Calculations on orthorhombic RhCoLa in Imma, orthorhombic (in the unit cell of LaIrRh) with PBEsol yield a lowest optical phonon at the zone centre (negative if imaginary) of 44.69 cm⁻¹.

As measured, Si (Fd-3m) has a highest zone-centre phonon of 520 cm⁻¹ (Raman scattering). With LDA, we obtain for cubic Si in Ia-3, cubic (remark: without LO-TO splitting) a highest zone-center phonon of 461 cm⁻¹.

With BEEF-vdW, we obtain for cubic Ir7Fe in Fm-3m, cubic (remark: not the ground state) a volume of 14.4 Å³ per atom.

With Stillinger-Weber (force field), we obtain for Cd2HgSSe2 in P3m1 a volume of 26.8 Å³ per atom.

With LDA, we obtain for Sc2Se2Te in Immm (remark: without LO-TO splitting) a highest zone-center phonon of 261 cm⁻¹.

In experiments on SbBiTeSe2 (phase not stated), the band gap is 0.3 eV (single crystal, approximate, bulk gap of topological insulator). With GW (G0W0@r2SCAN), we obtain for monoclinic SbBiTeSe2 in Cm, monoclinic a calculated band gap of 0.85 eV.

Calculations on cubic SnRh6Sb in Fm-3m, cubic with PBEsol (remark: without LO-TO splitting) yield a highest zone-center phonon of 240 cm⁻¹.

With PBEsol, we obtain for tetragonal ZnFr2F5 in P4/mmm, tetragonal (-2% strain applied along the [110] axis) (remark: doubtful: the average over energy may be far from the value at the Fermi level itself, and can even change the other way) a density of states within about 0.2 eV of the Fermi level of 0.888 states/eV per atom.

With LDA, we obtain for ScTaO4 in I41md a volume of 11.5 Å³ per atom.

Calculations on rhombohedral In2S2Se in R-3m, rhombohedral with rVV10 (remark: without LO-TO splitting) yield a highest zone-center phonon of 265 cm⁻¹.

With PBEsol, we obtain for tetragonal MoW3GeSi7 in P4mm, tetragonal a lowest optical phonon at the zone centre (negative if imaginary) of 89.87 cm⁻¹, a resistivity from phonons at 300 K (in the basal plane) of 15.06 μΩ cm, a resistivity from phonons at 300 K (along c) of 10.51 μΩ cm, an electron-phonon coupling constant λ of 0.092 and an electrons' mean free path at 300 K of 38.78 nm.

Calculations on rhombohedral Na3Rb2CsSb2 in R-3m, rhombohedral with r2SCAN yield an electron effective mass of 0.16 electron masses.

Calculations on rhombohedral AlGa3P3Sb in R3m, rhombohedral with PET-OMat-S (machine-learned potential) (remark: without LO-TO splitting) yield a highest zone-center phonon of 401 cm⁻¹.

Experimentally, unstrained ZnGa2O4 (spinel, Fd-3m) has a static permittivity of 9.8 (ceramic). Calculations on spinel ZnGa2O4 in Fd-3m (-0.5% uniaxial strain along [111]) with r2SCAN yield a static dielectric constant of 10.5.

Calculations on monoclinic InBi2O4F in C2/m, monoclinic with r2SCAN+D3(BJ) yield a volume of 13.9 Å³ per atom.

Calculations on cubic Al2PdAg in Fm-3m, cubic with r2SCAN-L yield a formation energy of -0.38 eV per atom.

With r2SCAN+SOC, we obtain for Sc2ZnAl in Cmmm a volume of 18.8 Å³ per atom.

With LDA, we obtain for trigonal PtHf2S6 in P-3m1, trigonal (remark: doubtful: it includes the strain energy of another functional's geometry) a formation energy of -1.31 eV per atom.

As measured, Pd2Si (P-62m) has a volume of 13.94 Å³/atom (diffraction). With MS1, we obtain for rhombohedral Pd2Si in R-3m, rhombohedral a volume of 14.6 Å³ per atom.

With r2SCAN, we obtain for orthorhombic Ni4LaGe in Cmmm, orthorhombic a phonon-limited resistivity at 300 K of 27.5 μΩ cm.

As measured, unstrained BeTe (F-43m) has a smallest direct gap of 4.1 eV (298 K). Calculations on wurtzite BeTe ((0001)-plane biaxial strain: +2.4%, cell clamped out of plane) with N12-SX yield a calculated smallest direct gap of 3.212 eV.

Calculations on TiPd7 in Fm-3m with SevenNet-l3i5 (machine-learned potential) yield a lowest optical phonon at the zone centre (negative if imaginary) of -91.34 cm⁻¹.

With HSE06, we obtain for tetragonal GaLa2Te in P4/mmm, tetragonal a volume of 32.6 Å³ per atom.

With PBEsol, we obtain for hexagonal ScRbTe2 in P6_3/mmc, hexagonal a bulk modulus of 32 GPa.

With r2SCAN+D3(BJ)-ATM, we obtain for monoclinic ordered Sn0.5Ge2.5N4 in Pm, monoclinic a mean electronic relative permittivity of 5.001 and a long-wavelength refractive index (mean over directions) of 2.236.

Calculations on tetragonal TlCs2Cl5 in I4mm, tetragonal with r2SCAN yield a lowest optical phonon at the zone centre (negative if imaginary) of 26.02 cm⁻¹, a mean electronic relative permittivity of 2.683 and a long-wavelength refractive index (mean over directions) of 1.638.

With SevenNet-l3i5 (machine-learned potential), we obtain for tetragonal ZnMgSrSi2 in I-4m2, tetragonal a bulk modulus of 51 GPa.

With LDA, we obtain for triclinic Bi2ScSbS6 in P1, triclinic a volume of 24.9 Å³ per atom.

With PET-OMat-S (machine-learned potential), we obtain for monoclinic Ca2N2H in C2/c, monoclinic a volume of 15.0 Å³ per atom.

Calculations on tetragonal Cd2TaTi in P4/mmm, tetragonal with PBEsol yield an elastic constant C12 of 75.06 GPa, an elastic constant C13 of 88.14 GPa, an elastic constant C33 of 152.3 GPa, an elastic constant C44 of 90.16 GPa, a largest spin moment on one atom of 0.718 μB and a Poisson's ratio (Hill average) of 0.316.

Calculations on monoclinic Sn3Ca2O8 in C2/m, monoclinic (under uniaxial strain of +2% in the [010] direction, other dimensions fixed) with PBEsol yield a static dielectric constant of 10.1.

With r2SCAN, we obtain for Rh2Au3 in I4/mmm a volume of 16.1 Å³ per atom.